First-principles data

According to r²SCAN+rVV10, Al1 Mg1 Sb1 Te1 (R3m) has an energy of formation of -0.58 eV per atom. According to r²SCAN, Ba1 Cd1 P2 Zn1 (P3m1) has an energy of formation of -0.74 eV per atom. According to r²SCAN, C2 N1 Ti4 (Cmmm) has an energy of formation of -1.22 eV per atom. According to PBE0, Ca4ZrTi3Si4O20 (P-1) has an energy of formation of -3.22 eV per atom. According to r²SCAN+U, Co1 Na2 Ni5 O12 (P2/m) has an energy of formation of -1.08 eV per atom. According to r²SCAN+U, LiV2O5 (Pnma) has an energy of formation of -2.44 eV per atom. According to r²SCAN+rVV10, rock-salt NdO has an energy of formation of -3.03 eV per atom. In experiments on NdO (Fm-3m), the formation enthalpy is -574.3 kJ/mol (rocksalt, powder, high temperature oxide melt solution calorimetry). At the HSE level, PbCm2S4 (I-42d) shows an energy of formation of -1.68 eV per atom. According to r²SCAN, FeO (C2/m) has an energy of formation of -1.25 eV per atom. In the lab, FeO (wüstite, Fm-3m) shows a formation enthalpy of -272 kJ/mol (298.15 K, actual composition about Fe0.95O). At the r²SCAN level, Fe7 Ti6 (R-3) shows an energy of formation of -0.19 eV per atom. At the r²SCAN+U level, Li1 Mo1 O2 (I41/amd) shows an energy of formation of -2.06 eV per atom. At the r²SCAN+rVV10 level, Tl2TaNb2S6 (R32) shows an energy of formation of -1.15 eV per atom. At the r²SCAN level, AlB2-type TaB2 (P6/mmm) shows an energy of formation of -0.68 eV per atom. As measured, it has a formation enthalpy of -209.2 kJ/mol (hexagonal, 298 K). According to r²SCAN, Al3 Hg1 Ni2 (R-3m) has an energy of formation of -0.40 eV per atom. At the HSE level, Cu1 Hg1 In1 Te3 (C2221) shows an energy of formation of -0.38 eV per atom. According to r²SCAN+U, Mg1 O4 W1 (C2/m) has an energy of formation of -2.56 eV per atom. In experiments on Mg1 O4 W1 (P2/c), the formation enthalpy is -345.2 kcal/mol (298 K).